Computed values

With r2SCAN+D3(BJ)-ATM, we obtain for In3GaSe2S2 (space group R3m) (remark: without LO-TO splitting) a highest phonon wavenumber at q = 0 (without LO–TO splitting) of 291 cm-1. When TiTe (P63/mmc) is measured, the volume is 20.34 Å³/atom (diffraction). Calculations on hexagonal titanium monotelluride (space group P6̄m2, No. 187) with AM05 yield an average volume per atom of 21 A^3/atom. Calculations on cubic Al1 Ir1 V6 (space group Pm3̄, No. 200) with PET-OMat-S (machine-learned potential) yield an incompressibility of 185 GPa. With PBEsol, we obtain for ZnAl2GeN4 (space group I-42m) (remark: doubtful: two programs disagree under PBEsol) a lattice thermal conductivity in the c direction at 300 K of 67.30 W m-1 K-1. With HSEsol, we obtain for hexagonal C1 Ge1 Sn2 (space group P6₃mc, No. 186) (-3.6% isotropic strain within the (101̄0) plane) a calculated energy gap of 0.0 eV. Calculations on monoclinic Hf1 S3 Se1 Sn1 (space group Pm, No. 6) with MS0 (remark: doubtful: it includes the strain energy of another functional's geometry) yield a formation energy per atom of -0.9 eV atom⁻¹. With optB86b-vdW, we obtain for tetragonal Au2 Rh1 Y1 (space group P4/mmm, No. 123) a density of states N(E) averaged over approximately EF ± 0.2 eV of 0.152 states/eV per atom and a mean Fermi velocity ⟨vF⟩ of 6.372 10⁵ m/s. Calculations on L12 TiPd₃ (+1.5% equibiaxial strain in (111), other strain components zero) with HSE06 yield a lowest ω_opt(Γ) (< 0 if imaginary) of 101.8 cm-1.